According to MS0, cubic ordered CaSi0.5Ge0.5O3 (Fm-3m, cubic) has a volume of 9.8 Å³ per atom.
According to PET-OMAD-S (machine-learned potential), In7PSb6 (I-4m2) has a shear modulus (Hill average) of 20.26 GPa, a Young's modulus (Hill average) of 52.79 GPa, an elastic constant C11 of 75.73 GPa, an elastic constant C12 of 19.14 GPa, an elastic constant C13 of 37.19 GPa and an elastic constant C33 of 63.24 GPa.
At the r2SCAN meta-GGA level, rhombohedral ordered CdSe0.25Te0.75 (R-3m, rhombohedral) shows a volume of 26.8 Å³ per atom.
At the r²SCAN+D3(BJ)-ATM level, tetragonal LaAgF4 (P4/mmm, tetragonal) shows a volume of 15.8 Å³ per atom.
According to PET-MAD-S 1.6+D3(BJ) (machine-learned potential), vacancy-ordered double perovskite cesium hexabromotellurate(IV) has a volume of 36.0 Å³ per atom. Measurements on Cs2TeBr6 (Fm-3m) find a volume of 35.71 Å³/atom (diffraction).
At the r2SCAN meta-GGA level, triclinic ordered MgSi0.75Ge0.25N2 (P1, triclinic) (-1.2% uniaxial strain along [010]) shows a volume of 10.8 Å³ per atom.
At the r²SCAN+SOC level, tetragonal MoFe2ScN (P4/mmm, tetragonal) shows a density of states within about 0.4 eV of the Fermi level of 0.598 states/eV per atom, a largest spin moment on one atom of 2.422 μB and a largest orbital moment on one atom, in size of 0.048 μB.
According to r2SCAN meta-GGA, rhombohedral ordered Mg0.4Hg0.4Zn0.2S (R3m, rhombohedral) (remark: without LO-TO splitting) has a top optical phonon of 395 cm⁻¹.
At the r2SCAN meta-GGA level, rhombohedral La2SbTe (R3m, rhombohedral) shows a resistivity times mean free path, ρλ (in the basal plane) of 20.31 10⁻¹⁶ Ω m² and a resistivity times mean free path, ρλ (along c) of 40.92 10⁻¹⁶ Ω m².
According to DFT (PBEsol), ErAuCu4 (F-43m) (+2.4% biaxial strain in the (001) plane) has a density of 11.68 g/cm³, a mean distance to the nearest neighbour of 2.589 Å, a shortest distance from Cu to its first shell of neighbours of 2.454 Å, a longest distance from Cu to its first shell of neighbours of 2.545 Å and a strain normal to the (001) plane of -2.425 %.
At the DD-RSH-CAM level, CsRbTe (P4/nmm) (+3% biaxial strain in the (001) plane, other dimensions held) shows a computed band gap of 3.59 eV.
At the PET-OMAD-S (machine-learned potential) level, BaMgAl (I4/mmm) shows a shear modulus (Hill average) of 13.87 GPa, a Young's modulus (Hill average) of 35.02 GPa, an elastic constant C11 of 54.95 GPa, an elastic constant C12 of 3.64 GPa, an elastic constant C13 of 16.15 GPa and an elastic constant C33 of 39.63 GPa.
At the PET-OMat-S (machine-learned potential) level, orthorhombic LuCoC2 (Amm2, orthorhombic) (+2.25% shear strain between [001] and [010]) shows a lowest optical phonon at the zone centre (negative if imaginary) of 170.6 cm⁻¹.
According to HSE06 hybrid DFT, triclinic CsSnGaF6 (P1, triclinic) (-3.6% uniaxial strain along [001]) (remark: doubtful: this method may have relaxed the cell to another structure than the given one) has a lowest optical phonon at the zone centre (negative if imaginary) of 18.33 cm⁻¹.
At the HSEsol level, hexagonal scandium monoantimonide (P63/mmc, hexagonal) (at 2 GPa) shows a computed band gap of 0.00 eV.
At the DFT (PBEsol) level, hexagonal Ti3IrGa5 (P-62m, hexagonal) shows an elastic constant C33 of 207.3 GPa, an elastic constant C44 of 92.79 GPa, a Poisson's ratio (Hill average) of 0.299, a longitudinal speed of sound in a polycrystal of 5.211 km/s, a transverse speed of sound in a polycrystal of 2.788 km/s and an elastic Debye temperature of 372.4 K.
According to r2SCAN meta-GGA, tetragonal AgRu7 (P4/mmm, tetragonal) (on the lattice of AgCu7) has a lowest optical phonon at the zone centre (negative if imaginary) of 105.5 cm⁻¹.
According to optB88-vdW, tetragonal CoAl4 (I4/mmm, tetragonal) (+1.12% shear strain between [110] and [001]) has a computed band gap of 0.00 eV.
According to TM, trigonal Cs3ClBr2 (P-3m1, trigonal) has a mean electron mass of 0.40 electron masses.
At the TM level, Sr4Ti3O10 (I4/mmm) (-0.5% biaxial strain in the (001) plane) shows an energy relative to the unstrained cell of 0.815 meV/atom and a mean in-plane stress, positive in tension of -1.746 GPa.
At the MACE-MPA-0+D3(BJ) (machine-learned potential) level, rhombohedral tetraaluminium tricarbide shows a lowest optical phonon at the zone centre (negative if imaginary) of 162.7 cm⁻¹.
At the DFT-LDA level, trigonal SrLaCu2As2 (P-3m1, trigonal) shows a density of states within about 0.2 eV of the Fermi level of 0.355 states/eV per atom.
At the PET-OMAD-S (machine-learned potential) level, tetragonal CaAg2SiS4 (I-42m, tetragonal) (remark: without LO-TO splitting) shows a top optical phonon of 501 cm⁻¹.
According to HSE06+D3(BJ), monoclinic LiHgBr3 (C2/m, monoclinic) (+1% biaxial strain in the (001) plane) has a computed band gap of 3.02 eV.
At the DFT (PBEsol) level, tetragonal Rb2CsIrCl6 (I4/m, tetragonal) shows a hole mass (harmonic mean over directions) of 4.791 m_e.
At the PET-OMat-S (machine-learned potential) level, trigonal HgPd2Cu3 (P-3m1, trigonal) shows a highest zone-centre vibration of the computed cell of 193.5 cm⁻¹.
At the r2SCAN meta-GGA level, orthorhombic VWRhAu (Pmmm, orthorhombic) shows a volume of 14.7 Å³ per atom.
At the PBE0 level, monoclinic strontium titanium trioxide (P21/m, monoclinic) shows a computed band gap of 6.54 eV. Experiment gives SrTiO3 (perovskite) a band gap of 3.2 eV (indirect, approximate).
According to MACE-MPA-0 (machine-learned potential), BeHgSn2As4 (I-42m) has a bulk modulus of 56 GPa.
At the BLYP level, cubic aluminum orthoniobate (F-43m, cubic) (on the lattice of GaNbO4) (remark: without LO-TO splitting) shows a top optical phonon of 900 cm⁻¹.
At the r²SCAN+D3(BJ) level, rhombohedral ZrSn2Se6 (R-3, rhombohedral) (on the lattice of TiSn2Se6) (remark: doubtful: it relaxed to a cell whose proportions differ from the given one's by over 8%; without LO-TO splitting) shows a top optical phonon of 259 cm⁻¹.
According to DFT (PBEsol), tetragonal Al4AsS3 (I4/mmm, tetragonal) (+1.2% uniaxial strain along [001]) has a density of states within about 0.2 eV of the Fermi level of 0.329 states/eV per atom, an energy relative to the unstrained cell of 1.021 meV/atom and a uniaxial stress, positive in tension of 1.474 GPa.